Simulation summary

compound & space group & case & method & remark & result & lab value \\
\hline
PdAu2Sn4 & C2/m & (010) surface, 10.4 Å film & PBEsol & - & vacuum work function 4.50 eV & - \\
BeTl$_{2}$SiTe$_{4}$(100) surface & I$\bar{4}$2m & 8.3 Å film & LDA & doubtful: it includes the strain energy of another functional's geometry & specific surface energy 0.32 J/m2 & - \\
AgBrCl & - & neutral bromine vacancy (VBr) in a sheet, 36-atom cell, from the pure elements & r²SCAN+SOC & doubtful: it includes the strain energy of another functional's geometry & ΔE$_{f}$ 0.73 eV & - \\
Pt2AuTe3 (platinum gold telluride) & P-3m1 & - & PBEsol & without LO-TO splitting & highest Γ-point phonon frequency 199 cm-1 & - \\
Ti$_{3}$Sn & Cmcm & - & rev-vdW-DF2 & - & density of states within about 0.2 eV of the Fermi energy 0.981 states/eV per atom & - \\
ordered Hg$_{0.6}$Zn$_{0.4}$Te(11$\bar{2}$0) surface & R3m & 6.7 Å film & PBEsol & - & E$_{vac}$ − E$_{CBM}$ 3.97 eV & - \\
columbite titania & - & silver incorporated on the titanium sublattice (AgTi), 1 in 8 & LDA & doubtful: the moment doesn't fit the electron count, so bands are partly filled on this k-mesh & theoretical largest spacing between adjacent energy levels near the Fermi level 1.445 eV; theoretical occupied-unoccupied gap 0.000 eV & TiO2 (Pbcn): band gap = 3.18 eV (powder, nanostructure, valence-loss EELS and UV-VIS diffuse reflectance) \\
MgCuAgGeO$_{4}$ & I$\bar{4}$ & - & r²SCAN & - & density of states within about 0.4 eV of the Fermi energy 0.598 states/eV per atom & - \\
Ni$_{6}$SnSe$_{2}$(100) surface & I4mm & 3.6 Å film & SOGGA & doubtful: it includes the strain energy of another functional's geometry & specific surface energy 1.49 J/m2 & - \\
HfZr$_{3}$VN$_{5}$ & I4mm & neutral nitrogen vacancy ($\mathrm{Vac_{N}}$) (next to 4 V and 2 Zr), 50-atom cell, from the pure elements & r²SCAN & not the ground state & ΔE$_{f}$ 3.12 eV & - \\
TaCu$_{2}$Al & P4mm & neutral aluminum vacancy (VAl), 32-atom cell & HSE06 & - & density of states within about 0.4 eV of the Fermi energy 0.357 states/eV per atom & - \\
caesium tribromide & Pnma & - & PET-OMat-S+D3(BJ) (machine-learned potential) & - & formation enthalpy -1.31 eV/atom & formation enthalpy = -432.6 kJ/mol (298.15 K, National Bureau of Standards evaluation of measurements) \\